First-principles data

At the PBEsol level, α-quartz GeO2 shows a V/N of 13.6 Å3/atom. When it is measured, the volume is 13.53 Å³/atom (diffraction).

At the PBEsol level, intermetallic LaZr3 [Pmm2, orthorhombic] (remark: doubtful) shows an electrical resistivity at 300 K of 99.9 μΩ·cm.

According to HSE06+D3(BJ), W3MoS3Se5 [P3m1] (+2% biaxial strain in the (0001) plane, other dimensions held) has a calculated VBM–CBM gap of 0.70 eV.

According to PBEsol, CuIn2PSe2 [I-4m2, tetragonal] (under 2 GPa pressure) (remark: without LO-TO splitting) has a top zone-centre optical mode of 323 cm^-1.

According to r2SCAN+SOC, the hafnium tantalum tungsten carbide HfTaW2C4 [Cmmm, orthorhombic] has a near-Fermi-level density of states (DOS, window half-width ≈ 0.2 eV) of 0.345 states/eV per atom.

At the LDA level, intermetallic PdAu4Sn [C2/m, monoclinic] shows an enthalpy of formation of -0.12 eV atom⁻¹.

According to PBEsol, WMoPt4 [P4/mmm] has a frequency of the lowest Γ-point optical mode (negative values denote imaginary frequencies) of 48.29 cm^-1.

At the r²SCAN level, the tungsten aluminum silicide W6AlSi [Pm-3, cubic] shows a cell parameter a of 4.942 Å, a crystal density of 15.93 g cm⁻³ and an average nearest-neighbor distance of 2.536 Å.